DFT results

Compound & Space group & System & Functional & Remark & Formation enthalpy [eV atom⁻¹] & experiment \\
\hline
ordered TaAs0.75P0.25 & C2, #5 & - & PET-OMat-S (machine-learned potential) & - & -0.6 & - \\
scandium indium gallium nitride ScInGaN3 & P3m1, #156 & - & GGA-PBEsol & - & -0.7 & - \\
sodium strontium iridium oxide NaSr3IrO6 & R-3c, #167 & - & GGA-PBEsol & - & -2.2 & - \\
NbP (niobium phosphide) & I41md, #109 & - & PET-MAD-S 1.6+D3(BJ) (machine-learned potential) & - & -1.1 & - \\
A15 Nb3Ga & Pm-3n & - & SCAN & doubtful: it includes the strain energy of another functional's geometry & -0.3 & - \\
ordered CdS0.2Te0.8 & Imm2, #44 & - & PBE+D3 & doubtful: it includes the strain energy of another functional's geometry & -0.5 & - \\
NbSe2 (niobium diselenide) & R-3m, #166 & - & PBE+D3(BJ) & - & -0.8 & - \\
ordered Hf0.5Ti0.5O2 & Pc, #7 & - & DFT-LDA & doubtful: it includes the strain energy of another functional's geometry & -3.8 & HfTiO4 (orthorhombic alpha-PbO2 type, disordered, Pbcn): formation enthalpy = -2034 kJ/mol (powder, 298 K, oxide-melt solution calorimetry with tabulated oxide enthalpies) \\
Pb3S2Se & P-3m1, #164 & - & TPSS & doubtful: it includes the strain energy of another functional's geometry & -0.6 & - \\
Mo2Ta2S5Se3 & Pm, #6 & - & PET-OMAD-S (machine-learned potential) & doubtful: it includes the strain energy of another functional's geometry & -1.0 & - \\
ordered Zr0.5Ti0.5S2 & Pc, #7 & - & PW91 & doubtful: it includes the strain energy of another functional's geometry & -1.3 & - \\
indium gallium scandium nitride In3GaSc2N6 & Cm, #8 & - & MACE-MPA-0 (machine-learned potential) & - & -0.6 & - \\
Pt2Si3 & P63/mmc & - & PET-MAD-S 1.6 (machine-learned potential) & - & -0.5 & - \\
ordered SnS0.5Se0.5 & R-3m, #166 & - & GGA-PBEsol & - & -0.4 & - \\
Bi4P4Te3S3 & P2/m, #10 & - & GGA-PBE & doubtful: it includes the strain energy of another functional's geometry & 0.1 & - \\
Hg3CdSe2Te2 & Cmm2, #35 & - & MACE-MPA-0 (machine-learned potential) & - & -0.3 & - \\
PbSO3 (lead sulfite) & P21/m, #11 & - & LAK & doubtful: it includes the strain energy of another functional's geometry & -1.6 & PbSO3 (phase not stated): formation enthalpy = -669.9 kJ/mol (298 K) \\
ordered Ga1.5Al0.5O3 & R3, #146 & - & PW91 & doubtful: it includes the strain energy of another functional's geometry & -2.1 & - \\
ZnMg5Hg2S4Te4 & P1, #1 & - & GGA-PBEsol & - & -0.8 & - \\
xenotime YPO4 & I41/amd & - & r2SCAN+rVV10 & - & -3.4 & - \\
Ge2BiSb3Te8 & Cm, #8 & - & r²SCAN & doubtful: it includes the strain energy of another functional's geometry & 0.0 & - \\
BN & P-6m2 & sheet, 1 layer & vdW-DF-cx & - & -1.3 & - \\
SnGe2Si11C2 & Cm, #8 & - & MACE-MPA-0 (machine-learned potential) & - & 0.2 & - \\
SnV4Ge3H4 & P-6m2, #187 & - & MACE-MPA-0 (machine-learned potential) & doubtful: it relaxed to a cell whose proportions differ from the given one's by over 8% & -0.1 & - \\
Fe-Co-Pt compound FeCo2Pt & Pmmm, #47 & - & GGA-PBEsol & - & 0.0 & - \\
Zn6S2SeTe3 & P3m1 & - & GGA-PBEsol & - & -0.5 & - \\
Ga3In3P3Sb2As & Cm, #8 & - & GGA-PBEsol & - & -0.2 & - \\
Ti2NbVSi8 & C222 & - & GGA-PBE & - & -0.5 & - \\
ThCoSn & P-62m & - & PET-OMat-S (machine-learned potential) & - & -0.5 & - \\
Co3Mn3AsSbP & P-6, #174 & - & GGA-PBE & - & -0.3 & - \\
ordered MnGa0.5Al0.5 & Pmmm, #47 & - & WC & doubtful: it includes the strain energy of another functional's geometry & -0.2 & - \\
CrPS4 (chromium thiophosphate) & - & free-standing 2D crystal & r²SCAN & - & -0.6 & - \\